crystal, space group, system, method, result, measured
MoSi2-type Au2Al, I4/mmm, at 12 GPa, SevenNet-0 (machine-learned potential), volume 16 Å³/atom, -
rutile-type silica, -, -, MACE-MPA-0 (machine-learned potential), energy relative to the C2/c structure 203.5 meV/atom, -
Al2GaN3, P63mc, [1-100]–[0001] shear strain: +3.6%, PBE+D4, electron effective mass 0.25 m_e, -
alpha-chromium, -, -, PBE, volume 11 Å³/atom, volume = 11.99 Å³/atom (diffraction)
rhombohedral antimony, -, "biaxial ε∥ = +2%, (0001) plane", SCAN, computed band gap 0.0 eV, unstrained Sb (amorphous): band gap = 0.1 eV
Ni2O6TeV, R3, -, PBE+U, magnetic moment 0.1 μB/atom, -
BiInSe2Te, -, "2D sheet, under an in-plane biaxial strain of -1%", PBEsol, computed smallest direct gap 1.110 eV, -
C3N3Nb2Zr4, P-3m1, -, PET-OMat-S (machine-learned potential), shear modulus (Hill average) 151.4 GPa; Young's modulus (Hill average) 377.0 GPa; elastic constant C11 445.5 GPa; elastic constant C12 140.2 GPa; elastic constant C13 158.2 GPa; elastic constant C33 412.2 GPa, -